crystal, symmetry, system, method, V/N [Å^3/atom], lab value
Sn6Ge7Pb3, Pm, -, DFT (PBEsol), 30, -
Cs2SiF6, Fm-3m, -2% (111) biaxial strain, BLYP, 20, unstrained Cs2SiF6 (Fm-3m): volume 19.52 Å³/atom (diffraction)
Mg2LaBiO6, R3, -, HSEsol, 12, -
ThRhAs, P-43m, -, DFT (PBEsol), 22, -
SnMn3STe3, P3m1, -, r2SCAN meta-GGA, 32, -
In, I4/mmm, -, TM, 25, volume 25.49 Å³/atom (diffraction)
Ba4SnBr10, I4/m, -, r2SCAN meta-GGA, 37, -
SrNiCu4, P-6m2, -, GAM, 17, -
PtNi4, I4/m, +0.8% (001) biaxial strain, DFT (PBEsol), 11, -
VCuO2, P63/mmc, -, AM05, 10, -
Fe2Co, P-3m1, -, DFT (PBEsol), 11, -
ScPb2TaO6, I4/m, at 6 gigapascals, DFT (PBEsol), 13, -